Computed values

Compound & Symmetry & System & Method & Remark & Result & expt. \\
\hline
SnTi2 & No. 194 & under biaxial strain of +1% in the (0001) plane & PET-OMat-S (machine-learned potential) & - & volume 18.7 Å³/atom & unstrained SnTi2 (P63/mmc): volume 17.81 Å³/atom (diffraction) \\
NbBiZn2N4 & No. 6 & under biaxial strain of +0.75% in the (010) plane & DFT (PBE) & - & calculated bandgap 0.85 eV & - \\
Zr2ScKO6 & No. 38 & - & DFT (PBEsol) & doubtful: it includes the strain energy of another functional's geometry & formation energy from the elements -3.11 eV atom⁻¹ & - \\
B2 RuTi & No. 221 & under 10 GPa & PET-OMat-S (machine-learned potential) & - & volume 14.0 Å³/atom & RuTi (Pm-3m) at ambient pressure: volume 14.47 Å³/atom (diffraction) \\
tin(IV) sulfide & No. 122 & - & r2SCAN+D3(BJ) & - & formation energy from the elements -0.51 eV atom⁻¹ & SnS2 (P-3m1): formation enthalpy -167 kJ/mol (298 K) \\
Ba5Ge3H & No. 140 & - & revPBE & doubtful & DOS within ~0.4 eV of EF 0.477 states/eV per atom & - \\
ordered LiCl0.5I0.5 & No. 156 & - & LDA (VWN) & - & calculated Eg (direct) 3.673 eV & - \\
GaInY2Se6 & No. 164 & - & r2SCAN meta-GGA & - & crystal density 4.759 g cm⁻³; average nearest-neighbour interatomic distance 2.771 angstrom; a-axis length 4.511 angstrom; unit-cell parameter c 16.56 angstrom; average nearest-neighbor distance at the 5-coordinate Y site 2.721 angstrom & - \\